First-principles data

Task: estimate the DFT-PBE result for trigonal ordered W0.5Mo0.5N in P3m1, #156 (at 4 GPa).
Answer: theoretical bandgap 0.0 eV

When NaFeO2 (Pna21) is measured, the volume is 13.60 Å³/atom (diffraction).
Q: What does CHGNet 0.3.0+D3(BJ) (machine-learned potential) give for monoclinic NaFeO2 (sodium iron oxide) in C2/m, #12 (remark: doubtful)?
A: The volume per atom is 11 Å3/atom.

As measured, InN (P63mc) has a Debye temperature of 660 K (298 K).
Q: What does DFT (LDA) give for rock-salt InN in Fm-3m, #225?
A: The polycrystalline longitudinal elastic wave velocity vl is 6.243 km s⁻¹, the polycrystalline shear wave velocity is 3.569 km s⁻¹ and the Debye temperature from elastic constants is 510.2 K.

In the lab, Ge0.25Si0.75 (diamond-type random alloy, Fd-3m) shows a highest zone-centre phonon of 502 cm⁻¹ (film, 300 K, Raman scattering).
Q: What does GFN1-xTB (tight binding) give for orthorhombic ordered Ge0.25Si0.75 in Pmc2_1, #26 (+6.75% shear strain between [001] and [100]) (remark: without LO-TO splitting)?
A: The highest Γ-point phonon frequency is 437 cm-1.

Q: What does DFT (LDA) give for GeSc2Se2Te2 in R3m (+1% biaxial strain in the (0001) plane)?
A: The density of states within about 0.2 eV of the Fermi energy is 0.231 states/eV per atom.

In experiments on InAs (F-43m), the volume is 27.79 Å³/atom (diffraction).
Task: estimate the DFT-PBE result for WZ InAs.
Answer: volume per atom 29 Å3/atom

Q: What does GFN1-xTB (tight binding) give for zinc-blende AlP in F-43m, #216?
A: The volume per atom is 22 Å3/atom.

In the lab, NbHfP (Pnma) shows a = 6.85, b = 3.524, c = 8.301 Å (Guinier X-ray powder diffraction, on the paper's own axes).
Task: estimate the DFT-PBE result for orthorhombic NbHfP (niobium hafnium phosphide) in Pnma, #62.
Answer: ρ_calc 9.731 g/cm3, average nearest-neighbor distance ⟨dNN⟩ 2.602 Å, cell length a 6.768 Å, length of lattice vector b 3.464 Å, unit-cell edge length c 8.803 Å and average of the 12 shortest interatomic distances from the Hf site 2.946 Å

Q: What does revPBE give for cubic LiMnF3 (lithium manganese fluoride) in P2_13, #198 (remark: not the ground state)?
A: The largest single-site spin moment (m_max) is 4.654 μ_B.

Task: estimate the LAK result for YGa5N6 in P2/m.
Answer: theoretical direct band gap 0.762 eV

As measured, YSb (Fm-3m) has a volume of 29.28 Å³/atom (diffraction).
Q: What does SCAN give for rock-salt YSb in Fm-3m, #225?
A: The volume per atom is 29 Å3/atom.

Experiment gives unstrained La3Si2 (P4/mbm) a = 7.87, c = 4.5 Å and a density of 5.633 g/cm³ (X-ray).
Task: estimate the DFT-r2SCAN result for tetragonal La3Si2 (lanthanum silicide) in P4/mbm, #127 (-2.4% biaxial strain in the (001) plane).
Answer: cell length a 7.746 Å, unit-cell edge length c 4.562 Å, ρ_calc 5.737 g/cm3, average nearest-neighbor distance ⟨dNN⟩ 2.872 Å, shortest Si nearest-neighbour distance 2.386 Å and distance from silicon to the furthest atom in its first coordination sphere 2.386 Å

Q: What does DFT (LDA) give for cubic Mn2FeSb (manganese iron antimonide) in F-43m, #216?
A: The lowest Γ-point phonon frequency excluding acoustic modes (imaginary reported as negative) is 203.3 cm-1.

Task: estimate the r2SCAN+rVV10 result for PbSbS2Br in C2/m (+1% uniaxial strain along [100]).
Answer: theoretical bandgap 1.5 eV

Q: What does PET-OMat-S (machine-learned potential) give for double perovskite K2AgSbCl6 (at 2 GPa)?
A: The volume per atom is 29 Å3/atom.

In experiments on SrTiO3 (Pm-3m), the smallest direct gap is 3.75 eV (cubic perovskite, Γ-Γ).
Q: What does DFT-HSE06 give for cubic SrTiO3 in Pm-3m, #221?
A: The theoretical direct band gap is 3.556 eV.

Task: estimate the DFT-PBEsol result for monoclinic HfZrTiSiO8 in P2, #3 (+2% biaxial strain in the (100) plane) (remark: doubtful).
Answer: direction-averaged hole mass mh (harmonic mean) 3.227 m_0

Measurements on NaO4I (I41/a) find a formation enthalpy of -429.3 kJ/mol (298.15 K).
Q: What does DFT-PBE give for cubic NaO4I in F-43m, #216?
A: The E_f is -0.3 eV atom⁻¹.

Task: estimate the DFT (LDA) result for monoclinic ScGa2AlO6 (scandium gallium aluminum oxide) in Cm, #8 (+4.5% biaxial strain in the (001) plane).
Answer: average in-plane stress (tensile positive) 14.19 GPa

In the lab, GeBiSbTe4 (trigonal, R-3m) shows a band gap of 0.2 eV.
Q: What does revTPSS give for tetragonal GeBiSbTe4 in I-4m2, #119?
A: The theoretical bandgap is 0.0 eV.

Task: estimate the PET-OMat-S+D3(BJ) (machine-learned potential) result for orthorhombic ordered W0.5Mo0.5Se2 in Pmmn, #59 (+1% biaxial strain in the (010) plane, other dimensions held).
Answer: strain energy per atom 2.723 meV atom⁻¹ and average in-plane stress (tensile positive) 2.115 GPa

Measurements on unstrained GeO2 (rutile, P42/mnm) find a band gap of 4.68 eV.
Task: estimate the GW (G0W0@LDA) result for tetragonal GeO2 (+1.5% uniaxial strain along [110]).
Answer: theoretical direct band gap 3.043 eV

Measurements on BaGa2 (P6/mmm) find a = 4.432, c = 5.082 Å (Guinier powder XRD).
Task: estimate the DFT-PBEsol result for AlB2-type BaGa2.
Answer: ρ_calc 5.485 g/cm3, average nearest-neighbor distance ⟨dNN⟩ 2.874 Å, cell length a 4.371 Å, unit-cell edge length c 5.064 Å and average of the 3 shortest interatomic distances from the Ga site 2.524 Å

When FeTe2 (ε, Pnnm) is measured, the formation enthalpy is -17.3 kcal/mol (298 K).
Task: estimate the rev-vdW-DF2 result for trigonal FeTe2 (iron telluride) in P-3m1, #164.
Answer: E_f -0.1 eV atom⁻¹